Computed values

r²SCAN+D3(BJ) gives the (010) surface of Bi3AsS3 (P21/m) (4.1 Å film) a theoretical smallest direct gap of 1.304 eV. r²SCAN+rVV10 predicts that a (010)-oriented surface of Be₂ZnTe₃ (No. 9) (6.1 Å thin film) has a theoretical smallest direct gap of 2.000 eV. rVV10 gives a sheet of Si2Se (Cmcm) (2 layers) (remark: doubtful: the gap is so narrow that the bands may be crossed or inverted) a theoretical smallest direct gap of 0.044 eV. SOGGA predicts that a (010)-oriented surface of Cd₂Hg₃S₃Se₂ (No. 44) (8.5 Å thin film) has a theoretical smallest direct gap of 0.851 eV. mBEEF gives a nanosheet of AsP (No. 12) (2-layer slab) a theoretical smallest direct gap of 1.434 eV. Experimentally, bulk P0.5As0.5 (alloy, Cmce) has a band gap of 0.26 eV (absorption edge from polarised infrared reflection). PBEsol predicts that Ti₂Pd₂InBi (No. 122) has a theoretical smallest direct gap of 0.429 eV. HSE06 predicts that a (010)-oriented surface of B₄NP₂As (No. 8) (4.6 Å thin film) has a theoretical smallest direct gap of 0.739 eV. HSE06 gives a (010)-oriented surface of SrAu₂SnSe₄ (No. 23) (19.7 Å thin film) a theoretical smallest direct gap of 1.776 eV. PBEsol gives a (110)-oriented film of tin selenide (thickness: approx. 8 Å) a theoretical smallest direct gap of 0.664 eV. TASK predicts that a (010)-oriented surface of InGaS₂ (No. 11) (11.0 Å thin film) has a theoretical smallest direct gap of 2.658 eV. r2SCAN predicts that a (100)-oriented surface of FrCdP (No. 129) (6.7 Å thin film) has a theoretical smallest direct gap of 0.658 eV. vdW-DF3-opt1 predicts that the (010) surface of MgSn5Te6 (C2/m) (19.8 Å film) has a theoretical smallest direct gap of 0.404 eV. HISS+SOC predicts that a (010)-oriented surface of beta-rubidium silanide (13.4 Å thin film) has a theoretical smallest direct gap of 3.429 eV. LDA predicts that RbAgF₂ (No. 166) has a theoretical smallest direct gap of 3.371 eV. revTPSS predicts that scotlandite (lead sulfite) has a theoretical smallest direct gap of 3.422 eV. HSE12 gives a (110)-oriented surface of barium chromate (No. 141) (11.1 Å thin film) a theoretical smallest direct gap of 4.401 eV. As measured, bulk BaCrO4 (Pnma) has a band gap of 2.63 eV.